Computed values

At the HISS level, Ni5InCu4Bi2 (Cm) shows an electronic density of states near the Fermi level (within about 0.4 eV) of 0.339 states/eV per atom. According to WC, Ti3Si4C7 (R3m, rhombohedral) (remark: doubtful) has an electron band mass of 0.78 m_e. According to AM05, ScMnPb (Pnma, orthorhombic) has an electronic density of states near the Fermi level (within about 0.4 eV) of 0.945 states/eV per atom and a largest single-site spin moment (m_max) of 3.171 Bohr magnetons. At the PET-OMat-S (machine-learned potential) level, Ta2Ru5Co (P4/mmm, tetragonal) (under biaxial strain of -1.5% in the (100) plane) shows a total energy per atom referenced to zero strain of 6.313 meV atom⁻¹ and an avg. in-plane stress (+ = tension) of -4.751 GPa. According to HSEsol, NbPtAg3Pd (P1) has an electronic density of states near the Fermi level (within about 0.4 eV) of 0.482 states/eV per atom. At the mBJ level, CS2 (P4_2/mnm, tetragonal) (P = 0.5 GPa) shows an electron band mass of 1.50 m_e. According to SOGGA, C5FeO5 (C2/c, monoclinic) (P = 2 GPa) has a calculated min. direct gap of 3.554 eV. According to r2SCAN meta-GGA, Mn3Cr5Fe3Si5 (R3m, rhombohedral) (under biaxial strain of -1.5% in the (0001) plane) (remark: doubtful) has an electron spin polarization in an energy window around EF of -80.10 %, a largest single-site spin moment (m_max) of 3.143 Bohr magnetons, a total energy per atom referenced to zero strain of -124.4 meV atom⁻¹ and an avg. in-plane stress (+ = tension) of -5.715 GPa. At the HSE12s level, Bi2RuFeO6 (P4/mmm) (at 20 GPa) (remark: doubtful: the run may have ended in a false, metastable or unconverged electronic or spin state) shows a largest single-site spin moment (m_max) of 3.411 Bohr magnetons. According to r2SCANh, Mg3InN3 (P63/mmc) has a calculated electronic band gap of 0.63 eV. According to DFT-LDA, ScB4N5 (Imm2, orthorhombic) has a mean atomic volume of 7.0 Å^3/atom. At the HSE06 hybrid DFT level, CuBS2 (P2_1, monoclinic) (uniaxial strain ε = +1.5% along [001]) shows a calculated electronic band gap of 2.24 eV. As measured, unstrained CuBS2 (I-42d) has a band gap of 3.61 eV (powder, UV-Vis diffuse reflectance). According to DFT (PBEsol), Fe2CoSn (F-43m, cubic) has a mean atomic volume of 12.8 Å^3/atom. At the optB86b-vdW level, RuRhFe2P4 (Pm) shows a total magnetic moment per atom of 0.02 μB/atom. At the DFT (PBEsol) level, cubic BaZrO3 (Pm-3m, cubic) shows an electron band mass of 0.48 m_e. At the rSCAN level, Ti4Mn3Rh (P4/mmm, tetragonal) shows a mean atomic volume of 13.3 Å^3/atom. At the HSE06 hybrid DFT level, Cu4Si (I4/m, tetragonal) shows a C33 of 167.5 GPa, a C44 of 71.88 GPa, a Poisson's ratio (Voigt–Reuss–Hill average) of 0.350, a polycrystalline longitudinal sound velocity of 5.043 km/s, a shear sound speed (polycrystalline) of 2.422 km/s and a θD^el of 354.3 K. According to PBEsol+SOC, CaV7O12 (Im-3) has an electronic density of states near the Fermi level (within about 0.4 eV) of 0.770 states/eV per atom, a largest single-site spin moment (m_max) of 2.082 Bohr magnetons and a largest absolute orbital contribution to an atom's magnetic moment of 0.072 Bohr magnetons. At the r2SCAN meta-GGA level, Pd9SnPb2 (P-3m1) shows a calculated electronic band gap of 0.00 eV. According to DFT (PBEsol), Ga2AlTe4 (P1, triclinic) has a formation energy per atom of -0.25 eV/atom. At the TPSSh level, Rb2CdGeTe4 (I-42m, tetragonal) shows a mean atomic volume of 35.8 Å^3/atom. According to PET-OMat-S (machine-learned potential), FeCoAl (P3m1, trigonal) has a mean atomic volume of 11.5 Å^3/atom. At the PET-MAD-S 1.6 (machine-learned potential) level, GeSiC (I4_1md, tetragonal) shows a formation energy per atom of 0.36 eV/atom. According to r2SCAN meta-GGA, FePd6Cu (P4/mmm, tetragonal) has a lowest Γ-point phonon frequency excluding acoustic modes (imaginary reported as negative) of 98.70 cm⁻¹.